formula & symmetry & system & method & remark & result & experiment \\
\hline
Mo3VS8 & Pmm2 & Re_Mo (site 1 of 3), on 1 of 6 sublattice sites & vdW-DF-C09 & doubtful: it includes the strain energy of another functional's geometry & substitution energy 1.31 eV & - \\
SbPbAsO6(11-20) surface & P312 & slab thickness = 7.8 Å & HSE06@PBE & - & electron affinity 4.15 eV & - \\
IrGe(010) surface & Pnma & slab thickness = 3.6 Å & WC & - & density of states within about 0.2 eV of the Fermi level 0.654 states/eV per atom & - \\
InAl2P2As & P3m1 & neutral v_As, 24-atom simulation cell & PBE & doubtful: the moment doesn't fit the electron count, so bands are partly filled on this k-mesh & theoretical gap between filled and empty levels 0.000 eV & - \\
tetragonal scheelite BiVO4 & - & - & r2SCAN & - & theoretical widest gap near the Fermi level 2.391 eV; theoretical gap between filled and empty levels 2.391 eV & - \\
cubic KBH4(110) surface & F-43m & slab thickness = 4.7 Å & LDA & - & theoretical smallest direct gap 5.897 eV & - \\
NbWTi2O8(001) surface & Immm & slab thickness = 6.8 Å & PBEsol & - & density of states within about 0.2 eV of the Fermi level 0.917 states/eV per atom & - \\
ordered Ga0.75Al0.25As(010) surface & Cm & slab thickness = 7.9 Å & LDA & - & ionization energy 5.48 eV & - \\
ordered Mg0.5Zn0.5O & - & (11-20) film, ~8 Å slab cut parallel to {110} of the cubic parent structure, with Sn occupying the outermost Mg sites & PBE & - & ionization energy 5.27 eV & - \\
Sn2SiGeO8 & P1 & - & PBE+D3(BJ) & doubtful: it includes the strain energy of another functional's geometry & energy of mixing from SnSiO4 and SnGeO4 in the P21 structure 52.50 meV/atom & - \\
Cd4HgS5 & R3m & - & Stillinger-Weber (force field) & - & shear modulus (Hill average) 37.59 GPa; Young's modulus (Hill average) 93.94 GPa; elastic constant C11 115.8 GPa; elastic constant C12 37.19 GPa; elastic constant C13 34.14 GPa; elastic constant C33 120.0 GPa & - \\
SnGe2SiO8 & Imm2 & Sb_Ge (site 1 of 2), on 1 of 6 sublattice sites & r2SCAN & - & lattice constant a 6.312 Å; lattice constant b 6.413 Å; lattice constant c 5.917 Å; mean distance from the doped site to its 6 nearest neighbours 2.038 Å; change in volume per atom 3.543 % & - \\
RuCoNiGe6 & P3m1 & (11-20) surface, 8.1 Å film & r2SCAN & doubtful: it includes the strain energy of another functional's geometry & surface energy 1.08 J/m2 & - \\
Sc2AlAs3 & Immm & (001) surface, 17.2 Å film & PBE & - & work function 4.13 eV & - \\
ZrScAgHg5 & Amm2 & - & PBEsol & - & density of states within about 0.4 eV of the Fermi level 0.579 states/eV per atom; energy of mixing from ZrScHg6 and ZrScAg6 in the P-6m2 structure -12.87 meV/atom & - \\
FeAlF5(100) surface & Immm & slab thickness = 5.4 Å & vdW-DF-C09 & - & ionization energy 4.72 eV & - \\
Cu2ZnSnS4 & I-4 & Mg_Cu (site 2 of 2), on 1 of 8 sublattice sites & PBE & - & substitution energy -1.37 eV & - \\
Na2Zn(101) surface & I4/mcm & slab thickness = 9.0 Å & PBE & - & mean distance to the nearest neighbour 2.911 Å; distance between the film's outermost nuclei 7.486 Å; shortest distance between two atoms 2.529 Å & - \\
ordered MoSe0.5Te1.5 & P3m1 & neutral v_Te (site 3 of 3), 24-atom host supercell, chemical potentials taken from the elemental phases & AM05 & doubtful: it includes the strain energy of another functional's geometry & formation energy 2.91 eV & - \\
zinc-blende GaP & F-43m & (110) surface, 5.8 Å film & PW91 & - & electron affinity 4.92 eV & electron affinity = 3.74 eV ((110) face, photoemission ionisation energy less the band gap) \\
PdNiGe & Amm2 & - & MACE-MPA-0 (machine-learned potential) & - & bulk modulus 152 GPa & - \\
Mg6CdHgF16 & C2/m & - & r2SCAN & - & formation energy -3.38 eV/atom & - \\
La2O2Te & I4/mmm & - & PBEsol & - & mean electronic relative permittivity 7.068; long-wavelength refractive index (mean over directions) 2.659; birefringence (extraordinary less ordinary index) -0.244 & - \\
Ga5Al3Se6S2 & P3m1 & neutral v_Se (site 6 of 6), 48-atom simulation cell & PBE+D3(BJ) & - & mean outward shift of the defect site's first shell of neighbours -0.379 Å; largest shift of a host atom 0.383 Å & - \\